First-principles data

Crystal	Space group	Case	Method	Result	lab value
Ir$_{2}$Ra$_{3}$O$_{9}$	R$\bar{3}$c	-	r²SCAN	maximum local magnetic moment 0.95 μB; saturation magnetic polarisation J$_{s}$ 0.00 T; energy of the lowest non-ferromagnetic order relative to the ferromagnetic state -76 meV per magnetic atom	-
Al$_{5}$Sb$_{3}$Te$_{3}$	Pmm2	-	r2SCANh	theoretical minimum direct energy gap 1.73 eV; theoretical SOC-corrected band gap 1.60 eV; crystal density 4.31 g/cc; energy relative to competing phases 11 meV per atom	-
Al$_{4}$Tb	Imma	-	r²SCAN	mean E$_{vac}$ for a set of vacancies 1.06 eV	-
GaCd$_{2}$CuS$_{4}$	Cm	-	the study of doping limits (r2SCAN, against HSE06's band edges)	n-type Fermi-level limit below E$_{C}$ 0.41 eV; p-type pinning energy relative to the VBM 0.23 eV; minimum of the electron and hole doping limits 0.23 eV	-
Pt$_{5}$Gd$_{3}$(10$\bar{1}$0) surface	P$\bar{6}$2m	-	r2SCAN+rVV10	E$_{surf}$ 1.8 J/m2	-
monocalcium aluminate	P2$_{1}$	-	r²SCAN	high-frequency dielectric constant ε$_{∞}$ 2.77; lowest Γ-point optical vibrational wavenumber 90 1/cm; top of the phonon spectrum at Γ with the LO–TO correction applied 941 1/cm	-
Ca$_{5}$Si$_{3}$	I4/mcm	-	GGA-PBEsol	volume per atom 26 Å^3/atom	volume = 27.13 Å³/atom (diffraction)
Ti$_{2}$ScN	Cmmm	-	r²SCAN	bulk modulus K 126 GPa	-
RuSn$_{6}$La$_{17}$O$_{36}$	P1	-	r²SCAN	volume per atom 17 Å^3/atom	-
luzonite-type In$_{0.25}$Ga$_{0.75}$As	-	As self-interstitial	the study of a defect in DD-RSH-CAM (with r2SCAN+rVV10's lattice and size correction)	E$_{C}$ − E$_{D}$ (DD-RSH-CAM) 0.01 eV; defect acceptor level above the VBM (DD-RSH-CAM) 1.13 eV; distance of the deepest charge transition level from the closer band edge, calculated with DD-RSH-CAM 0.01 eV	-
Ga$_{3}$Ru$_{4}$Mn(114) surface	I4/mmm	-	RPBE	H adsorption energy (RPBE) -0.566 eV	-
VTa$_{3}$O$_{8}$	Cm	-	r²SCAN	maximum local magnetic moment 1.86 μB; saturation magnetic polarisation J$_{s}$ 0.00 T; absolute spin polarisation at the Fermi level 0.00 %; energy of the lowest non-ferromagnetic order relative to the ferromagnetic state -20 meV per magnetic atom	-
MgCu$_{2}$SiSe$_{3}$S	Pmn2$_{1}$	-	r2SCAN+rVV10	bulk modulus K 72 GPa	-
IrKS$_{2}$	R$\bar{3}$m	-	r²SCAN	volume per atom 20 Å^3/atom	-
Ti$_{3}$Zr$_{12}$Ba$_{16}$GeO$_{48}$(001) surface	Fm$\bar{3}$m	-	r²SCAN	E$_{surf}$ 1.1 J/m2	-
Ir$_{24}$O$_{47}$	Amm2	without spin polarization	r²SCAN	crystal density 11.73 g/cc; atomisation energy per atom 5.20 eV atom⁻¹; DOS at the Fermi level 0.473 per eV per atom	-
CuCaAs	P6$_{3}$/mmc	-	r²SCAN	shear modulus 50 GPa; Young's modulus of elasticity 121 GPa	-
Na2W2O7	Cmc21	-	HSE	theoretical minimum direct energy gap 3.86 eV	-
Cr4OsGaC2	P-6m2	-	GGA-PBEsol	shear modulus 161 GPa; Young's modulus of elasticity 402 GPa	-
NbNaS$_{2}$	P6$_{3}$/mmc	-	r2SCAN+rVV10	shear modulus 57 GPa; Young's modulus of elasticity 140 GPa	-
LiNbO3-type zinc metatitanate	-	-	r²SCAN	volume per atom 10 Å^3/atom	-
MgVO3	Pnma	(120) surface	r2SCAN+U	E$_{ads}$(H) on an anion -0.87 eV	-
NiTa$_{11}$Si$_{24}$(11$\bar{2}$) surface	C2	without spin polarization	r²SCAN	E$_{surf}$ 1.9 J/m2	-
Cu$_{24}$LuBa$_{7}$O$_{32}$	Fmmm	-	r2SCAN+U	volume per atom 14 Å^3/atom	-